[DFT (r2SCAN)] tetragonal Ba₇Sb₃N₂ (space group No. 139), pressure: 4.5 GPa: volume change = -9.328 %
[BLYP] corundum-type In₂O₃: hole eff. mass (directional harmonic avg.) = 1.706 m₀
[DFT (r2SCAN)] orthorhombic NbV₃Mo₂Si₂ (space group No. 25), +0.5% uniaxial deformation along [010]: mean density of states in a window of roughly ±0.2 eV centred on EF = 0.615 states/eV per atom, ΔE vs. the undeformed cell = 0.414 meV per atom, uniaxial normal stress (compression negative) = 1.775 GPa
[r2SCAN-L] monoclinic Ca₂MoAgO₆ (space group No. 12): mean density of states in a window of roughly ±0.2 eV centred on EF = 0.366 states/eV per atom
[M06-HF] perovskite SrBiO₃, under biaxial strain of +3% in the (010) plane, other dimensions fixed: onset energy of strong light absorption (abs. coeff. 10/μm) = 7.500 eV, reflectance at 589 nm = 9.608 %, index of refraction at 589 nm = 1.898, 589 nm extinction coefficient = 0.000, index of refraction at 193 nm = 2.274, 193 nm extinction coefficient = 0.000
[SevenNet-l3i5+D3(BJ) (machine-learned potential)] triclinic C₁₆H₂₂Br₆F₂Sb₂Sn (space group No. 2): mean atomic volume = 13.4 Å^3/atom
[DFT (r2SCAN)] rutile WO₂, pressure: 4.5 GPa: cell parameter a = 4.958 Å, lattice constant c = 2.671 Å, mass density = 10.92 g/cm^3, mean nearest-neighbour distance = 1.960 Å, minimum first-shell distance around O = 1.960 Å, maximum distance from O to its first-shell neighbors = 2.043 Å; vs experiment: WO2 (δ, P21/c) at ambient pressure: density = 10.82 g/cm³ (theoretical (X-ray) density)
[WC] YPd (space group Cmcm): mean density of states in a window of roughly ±0.2 eV centred on EF = 0.691 states/eV per atom, average electron speed at the Fermi level = 4.624 10⁵ m/s
[DFT (r2SCAN)] KLiCrO4 (space group I-4), +2% biaxial strain in the (001) plane: electron effective mass = 4.37 m₀
[PET-OMat-S (machine-learned potential)] tetragonal ScIrSi₃ (space group No. 107): Hill shear modulus = 32.67 GPa, Young's modulus E in the Hill approximation = 90.33 GPa, elastic stiffness coefficient c11 = 143.2 GPa, elastic stiffness coefficient c12 = 118.3 GPa, elastic stiffness coefficient c13 = 102.7 GPa, elastic stiffness coefficient c33 = 241.3 GPa
[DFT (PBEsol)] tetragonal Ti₅Nb₄Al (space group No. 123), fixed Ti₅W₄Al cell: mean density of states in a window of roughly ±0.2 eV centred on EF = 1.500 states/eV per atom
[MS1] trigonal Rb₂AgCrI₆ (space group No. 164) (remark: doubtful): hole eff. mass (directional harmonic avg.) = 1.866 m₀
[PET-OMat-S (machine-learned potential)] cubic Nb₇Ge (space group No. 200): lowest optical phonon frequency at Γ (imaginary shown as negative) = 106.0 cm⁻¹
[r2SCAN+D3(BJ)] monoclinic MnC₂N₂S₂ (space group No. 12), parallel spin configuration: maximum local spin moment = 4.433 Bohr magnetons; vs experiment: MnC2N2S2 (C2/m): ordered moment = 4.02 μB (for Mn, at 1.5 K, by neutron diffraction, on a powder)
[hybrid DFT (HSE06)] TaPd8 (space group I4/mmm): elastic stiffness coefficient c33 = 241.3 GPa, elastic stiffness coefficient c44 = 94.29 GPa, Poisson's ratio from the Hill-averaged bulk and shear moduli = 0.333, longitudinal wave speed cL in a polycrystal = 4.742 km/s, vt (polycrystal) = 2.373 km/s, ΘD (elastic) = 321.3 K
[DFT (LDA)] MgTl2CdF6 (space group P4/mmm): computed E_gap = 3.37 eV
[r2SCAN+rVV10] trigonal SnTiS₃Te (space group No. 156): mean atomic volume = 23.3 Å^3/atom
[PBEsol+D3(BJ)] monoclinic P₂TeSeS (space group No. 12) (remark: doubtful: it relaxed to a cell whose proportions differ from the given one's by over 8%): hole eff. mass (directional harmonic avg.) = 0.132 m₀
[r2SCAN+rVV10] scheelite-type SrMoO₄: mean atomic volume = 14.4 Å^3/atom; vs experiment: volume = 14.59 Å³/atom (diffraction)
[PBEsol+DMFT] Cd2InVAs4 (space group I-4), +1.5% biaxial strain in the (001) plane: largest local d moment surviving at long times in the paramagnet = 0.096 Bohr magnetons, largest instantaneous d-shell magnetic moment = 1.817 Bohr magnetons, quasi-particle mass in units of the bare band mass = 1.126
[PET-OMat-S+D3(BJ) (machine-learned potential)] C5H5NSe3 (space group P-1): formation energy from the elements = 0.16 eV/atom
[DFT (r2SCAN)] cubic Ti₆IrBi (space group No. 200): formation energy from the elements = -0.38 eV/atom
[hybrid DFT (HSE06)] cubic Ba2BiTaO6 (space group Fm-3m), at 2.5 GPa: computed Eg^dir = 3.651 eV, hole eff. mass (directional harmonic avg.) = 0.345 m₀; vs experiment: Ba2BiTaO6 (R-3): band gap = 3.2 eV (film, 40 nm, optical absorption)
[vdW-DF-C09] triclinic PBr₂ (space group No. 2): mean atomic volume = 27.7 Å^3/atom
[vdW-DF] Ag5Ge (space group Amm2): computed E_gap = 0.00 eV
[r2SCAN+SOC] orthorhombic ZrTa₂Ti₃Sn₃ (space group No. 38), fixed Hf₂ZrTi₃Sn₃ cell: computed E_gap = 0.00 eV
[DFT (PBEsol)] tetragonal Ti₃Cr₂C₂N₃ (space group No. 107), pressure: 12 GPa: computed E_gap = 0.00 eV
[HSE12] Ir2Ga2Sn (space group P-3m1): mean density of states in a window of roughly ±0.2 eV centred on EF = 0.314 states/eV per atom, Hill shear modulus = 53.85 GPa, Young's modulus E in the Hill approximation = 146.9 GPa, elastic stiffness coefficient c11 = 261.9 GPa, elastic stiffness coefficient c12 = 127.0 GPa, elastic stiffness coefficient c13 = 137.0 GPa
[DFT (PBEsol)] Ruddlesden–Popper Sr3Ti2O7 (space group I4/mmm), -1.5% biaxial strain in the (110) plane: computed Eg^dir = 2.140 eV
[PET-OMat-S (machine-learned potential)] rhombohedral ordered RbAu₃Sn₀.₅Si₀.₅ (space group No. 160): formation energy from the elements = -0.28 eV/atom
[SG4] orthorhombic NiPtCuAl₃ (space group No. 25), pressure: 5 GPa: mean atomic volume = 15.2 Å^3/atom
[rSCAN] tetragonal K₂FeFCl₄ (space group No. 123) (remark: not the ground state): net magnetic moment μ = 0.62 μB per atom